GGA-PBE run on Cd2Zn2Se3S (Fmm2, no. 42) finished: mean electron mass = 0.08 electron masses
GGA-PBEsol run on AlGa3N4 (Cm), (010) surface, 7.9 Å film finished: ionization potential = 5.82 eV
GGA-PBE run on TiVFe2 (P4/mmm), under +1% of biaxial strain in the (001) plane finished: density of states within about 0.4 eV of the Fermi level = 0.909 states/eV per atom, spin polarisation near the Fermi level = 43.80 %, largest spin moment on one atom = 0.587 μB
MACE-MPA-0 (machine-learned potential) run on α-LiAlO2 (R-3m), neutral Al vacancy, 28-atom cell, from the pure elements finished: defect formation energy = 11.63 eV
HSE06 hybrid DFT run on SnSi2Ge3 (I-4m2, no. 119), (100) face, H-passivated thin film, t = 8.1 Å finished: calculated smallest direct gap = 1.533 eV
PBE0@PBE run on wurtzite aluminum arsenide (P6_3mc, no. 186) finished: calculated band gap = 3.08 eV [experiment: AlAs (F-43m): band gap = 2.16 eV (approximate)]
GGA-PBE run on TiTaC2 (P4/mmm, no. 123) finished: density of states within about 0.4 eV of the Fermi level = 0.274 states/eV per atom
GGA-PBE run on Y2PBr2Cl (P4/mmm, no. 123) (remark: doubtful: it includes the strain energy of another functional's geometry) finished: energy of formation = -1.62 eV per atom
PBE+D3(BJ) run on NbWS2Se2 (Cm, no. 8) finished: mean spacing of the layers = 6.024 Å
RPBE run on metallic rhodium, thin (311)-oriented layer, about 11 Å thick, with cobalt in place of the outermost rhodium finished: spin polarisation near the Fermi level = -15.54 %, largest spin moment on one atom = 2.010 μB
r²SCAN+D3(BJ) run on Hf2ZrSTeSe4 (Cm, no. 8) finished: energy of formation = -1.52 eV per atom
SevenNet-l3i5 (machine-learned potential) run on lanthanum zirconate (Fd-3m, no. 227), chlorine substitutional on oxygen (ClO) (next to 4 La), on 1 of 28 sublattice sites finished: substitution energy = 4.76 eV
GGA-PBE run on Sn2SeS3, neutral missing selenium atom (VSe) in a sheet, supercell size: 36 atoms, reference: pure elements (remark: doubtful: the cell's symmetry or starting geometry may have kept it from a lower structure) finished: defect formation energy = 1.78 eV
PBE+D3(BJ) run on ZrMoS4 (P-6m2, no. 187), neutral missing sulfur atom (VS) (next to 3 Zr), cell size N_atoms = 24 (remark: doubtful: the average over energy may be far from the value at the Fermi level itself, and can even change the other way) finished: density of states within about 0.4 eV of the Fermi level = 0.294 states/eV per atom
rev-vdW-DF2 run on Ga4SeS3 (Cm, no. 8), 2D slab, number of layers: 2 (remark: doubtful) finished: electron affinity = 4.24 eV
r2SCAN meta-GGA run on Al5BN6 (R3, no. 146), silicon substitutional on boron (SiB), on 1 of 4 sublattice sites finished: substitution energy = 1.64 eV
r2SCAN meta-GGA run on YNi2Si2 (I4/mmm, no. 139) finished: density of states within about 0.2 eV of the Fermi level = 0.583 states/eV per atom
rSCAN run on LiC6 (P6/mmm), (10-10) surface, 11.2 Å film finished: density of states within about 0.2 eV of the Fermi level = 0.262 states/eV per atom
PET-MAD-S 1.6 (machine-learned potential) run on rhenium (P6_3/mmc, no. 194), neutral rhenium interstitial (Re_{i}), supercell size: 36 atoms, reference: pure elements finished: defect formation energy = 7.90 eV
PET-MAD-S 1.6 (machine-learned potential) run on Al4Sb3Bi (Pmm2, no. 25) finished: shear modulus (Hill average) = 26.36 GPa, Young's modulus (Hill average) = 67.18 GPa, highest zone-centre vibration of the computed cell = 330.6 cm⁻¹, Poisson's ratio (Hill average) = 0.274, longitudinal speed of sound in a polycrystal = 4.252 km/s, transverse speed of sound in a polycrystal = 2.371 km/s
MACE-MPA-0+D3(BJ) (machine-learned potential) run on thorium germanate (I4_1/a, no. 88) finished: volume = 12.7 Å³ per atom [experiment: ThGeO4 (I41/amd): volume = 14.24 Å³/atom (diffraction)]
GGA-PBE run on lithium aluminum disulfide (P3m1, no. 156), neutral missing aluminum atom (VAl), cell size N_atoms = 36 (remark: doubtful: the moment doesn't fit the electron count, so bands are partly filled on this k-mesh) finished: net spin moment of the cell = 2.033 μB, largest spin moment on one atom = 0.597 μB
GGA-PBE run on Nb2GeS (Imm2, no. 44), (010) face, thickness t = 3.5 Å (remark: doubtful: it includes the strain energy of another functional's geometry) finished: surface energy = 1.79 J/m²
DFT-LDA run on WTaTe4 (P-6m2), Fe substituting for Ta, 1 in 4 (remark: doubtful) finished: density of states within about 0.4 eV of the Fermi level = 0.233 states/eV per atom
PBE+D3(BJ) run on magnesium metasilicate (C2/m, no. 12) finished: mean electron mass = 0.38 electron masses
PET-OMat-S (machine-learned potential) run on A-type cerous oxide finished: volume = 15.4 Å³ per atom [experiment: Ce2O3 (P321): volume = 15.80 Å³/atom (diffraction)]
GGA-PBEsol run on LaYNb2O8 (C2, no. 5), neutral yttrium interstitial (Y_{i}), cell size N_atoms = 24 finished: largest shift of a host atom = 0.383 Å
r2SCAN meta-GGA run on famatinite Cu3SbS4 (I-42m, no. 121), neutral missing copper atom (VCu) (site 1 of 2), cell size N_atoms = 32 finished: density of states within about 0.4 eV of the Fermi level = 0.225 states/eV per atom
DFT-LDA run on FeCoNi (Imm2, no. 44) finished: net moment = 1.33 μB per atom [experiment: Fe0.3333Co0.3333Ni0.3333 (alloy, Fm-3m): saturation moment per atom = 1.7 μB (5 K, SQUID magnetometry)]
GGA-PBEsol run on Sn3ZnO4 (Pmm2, no. 25) (remark: doubtful: it includes the strain energy of another functional's geometry) finished: energy of formation = -1.25 eV per atom
GGA-PBEsol run on wurtzite indium(III) antimonide finished: energy of formation = -0.06 eV per atom [experiment: InSb (F-43m): formation enthalpy = -31.13 kJ/mol, or -0.1613 eV/atom (298 K)]
GGA-PBE run on hcp yttrium, (10-11) face, thickness t = 8.2 Å finished: density of states within about 0.2 eV of the Fermi level = 2.211 states/eV per atom